Calculated properties

AgNiCuAl in Pmmm, No. 47 | EAM (force field) (remark: doubtful: it relaxed to a cell whose proportions differ from the given one's by over 8%; without LO-TO splitting) | highest phonon wavenumber at q = 0 (without LO–TO splitting): 280 1/cm
VMn2Ge in P4/mmm, No. 123, +2.4% biaxial strain in the (100) plane | LDA | calculated band gap: 0.00 eV
C13H6Se12 in P-1, No. 2 | HSEsol | calculated band gap: 1.07 eV
Mg5Y3 in I4/mmm | SOGGA11 | formation enthalpy: -0.09 eV/atom
Sn2As2Te5 in P-3m1, -1% biaxial strain in the (0001) plane | rev-vdW-DF2 | energy relative to the unstrained structure: 1.382 meV/atom | average in-plane stress (tensile positive): -0.747 GPa
Fe6InSi in R-3m, No. 166, no spin | TASK | N(E) within ~0.2 eV of EF: 1.752 states/eV per atom
Ta8In in I4/mmm | PET-OMat-S (machine-learned potential) | average volume per atom: 18.7 Å³/atom
ferrous pyrophosphate in P21/c, No. 14 | SCAN (remark: doubtful) | conduction-band effective mass: 8.08 m₀
Sr2RhCdN in P4/mmm | WC | N(E) within ~0.2 eV of EF: 0.386 states/eV per atom | Hill shear modulus: 38.16 GPa | Hill Young's modulus EH: 98.04 GPa | elastic stiffness c11: 128.4 GPa | elastic stiffness c12: 15.84 GPa | elastic stiffness c13: 44.21 GPa
A15 triniobium aluminide | PET-OMat-S (machine-learned potential) | Hill shear modulus: 30.19 GPa | Hill Young's modulus EH: 84.63 GPa | elastic stiffness c11: 180.0 GPa | elastic stiffness c12: 125.5 GPa | elastic stiffness c44: 32.31 GPa | Voigt-Reuss-Hill Poisson ratio ν_VRH: 0.402
alpha-boron trioxide | LDA | calculated band gap: 6.20 eV [measured: band gap 9.0 eV (α, hexagonal)]
CaSnC2O6 in R-3, +3% biaxial strain in the (0001) plane | GW (G₀W₀@HSE06) | calculated band gap: 6.10 eV
Ni3Se2 in Cmcm | vdW-DF3-opt2 | N(E) within ~0.2 eV of EF: 0.821 states/eV per atom
α-sodium monouranate, +4.5% shear strain between [010] and [100] | HSE06 | calculated band gap: 3.85 eV
C6H4Br2S in P21/c, No. 14 | r²SCAN+D3(BJ) | average volume per atom: 14.2 Å³/atom [measured: volume 14.62 Å³/atom (173 K, diffraction)]
CaHfN2O8 in P-3, No. 147 | DD-r²SCANH | calculated direct band gap: 7.031 eV